Calculated properties

With revTPSS, we obtain for SrCaPt3Zn (space group R3m) (P = 10 GPa) a computed E_gap of 0.00 eV. In experiments on AgCNS (C2/c), the band gap is 3.4 eV (powder, nanostructure, diffuse reflectance). With HSE06 hybrid DFT, we obtain for AgCNS (space group R3m) a computed E_gap of 3.40 eV. In the lab, ZrS2 (P-3m1) shows a band gap of 1.68 eV (n-type). Calculations on ZrS2 (space group Fd-3m) (at the lattice parameters of TiS2) with r2SCAN meta-GGA (remark: doubtful: the gap is so narrow that the bands may be crossed or inverted) yield a computed E_gap of 0.07 eV. With HSE06 hybrid DFT, we obtain for Ag2Cu5 (space group I4/mmm) a computed E_gap of 0.00 eV. With optB86b-vdW, we obtain for Mg3PtPd2 (space group P4/mmm) a computed E_gap of 0.00 eV. Calculations on BaCaZnSb2 (space group Cmc2_1) (at the lattice parameters of BaCaZnBi2) with SCAN yield a computed E_gap of 0.32 eV. Calculations on YTlTe2 (space group R-3m) with SOGGA11-X yield a computed E_gap of 2.59 eV. Calculations on Rb2BaCd2O4 (space group C2/m) with OFR2 yield a computed E_gap of 1.40 eV. When Si0.5Ge0.5 (alloy, amorphous) is measured, the optical gap is 1.45 eV (film, hydrogenated a-Si,Ge:H, about 50 at.% Ge, glow discharge, Tauc plot). Calculations on ordered Si0.5Ge0.5 (space group Imm2) with r2SCAN meta-GGA yield a computed E_gap of 0.74 eV. Calculations on Sr2AgAs (space group Fm-3m) (at the lattice parameters of Ba2AgAs) with PBE0 yield a computed E_gap of 0.77 eV. Calculations on AlPS4 (space group I-4) with r2SCAN meta-GGA yield a computed E_gap of 2.79 eV. With HSE06 hybrid DFT, we obtain for MgLaAg2Al (space group I-4m2) (at the lattice parameters of MgLaCu2Al) a computed E_gap of 0.00 eV. Calculations on PtTe5 (space group P2/m) with PBEsol+SOC yield a computed E_gap of 0.00 eV. With LAK, we obtain for Rb2PdOSe (space group Imm2) (sheared by +1.8% between the [010] and [001] axes) a computed E_gap of 1.38 eV. With HSE06 hybrid DFT, we obtain for NaSmO2 (space group I41/amd) a computed E_gap of 0.00 eV. As measured, Zn0.75Cd0.25S (alloy, P63mc) has a band gap of 3.2 eV (film, optical absorption). With TPSS, we obtain for ordered Zn0.75Cd0.25S (space group P-43m) a computed E_gap of 1.89 eV. With mBJ, we obtain for Na6OTe2 (space group P-3m1) a computed E_gap of 3.47 eV. With HISS, we obtain for ordered Mg0.25Cd0.75S (space group R3m) a computed E_gap of 2.95 eV. With HSE06 hybrid DFT, we obtain for LaCo3Al2 (space group P6/mmm) a computed E_gap of 0.00 eV. Calculations on Zn2PbSiSbP3 (space group P1) with DFT (PBEsol) yield a computed E_gap of 0.00 eV. Calculations on CaTi2Ir3 (space group P4/mmm) with HSE06 hybrid DFT yield a computed E_gap of 0.00 eV. With optB88-vdW, we obtain for Ag3Bi (space group Pmmn) a computed E_gap of 0.00 eV. With GW (G0W0@r2SCAN), we obtain for Ca2CO4 (space group Pnma) (at the lattice parameters of Ca2SiO4) a computed E_gap of 5.52 eV. With DD-RSH-CAM, we obtain for Si3GeS4Se4 (space group P1) a computed E_gap of 3.81 eV. Calculations on ordered ZnSe0.25S0.5Te0.25 (space group I-4) ((100) plane strained biaxially by -1%) with DFT-LDA yield a computed E_gap of 1.26 eV. Calculations on CaSiO3 (space group Cmcm) with HSE06 hybrid DFT yield a computed E_gap of 5.48 eV. With GW (G0W0@r2SCAN), we obtain for Ga6NP5 (space group Pmm2) a computed E_gap of 1.01 eV. Calculations on ordered Co4Si0.5Ge0.5 (space group P4/m) with HSE06 hybrid DFT yield a computed E_gap of 0.00 eV. Calculations on Ca2PtGaO6 (space group R-3) (at 16 GPa) with HSE06 hybrid DFT yield a computed E_gap of 0.00 eV. When unstrained TiS2 (C6 (CdI2 type), P-3m1) is measured, the optical gap is 0.7 eV (298 K, near-stoichiometric, slightly Ti-rich). Calculations on TiS2 (space group R-3m) (on the lattice of HfS2) with HSEsol yield a computed E_gap of 1.05 eV. With HISS, we obtain for CdSnPAs (space group I2_12_12_1) a computed E_gap of 1.16 eV. With DD-r2SCANH, we obtain for Al2Ga2GeO8 (space group C2/m) a computed E_gap of 6.85 eV.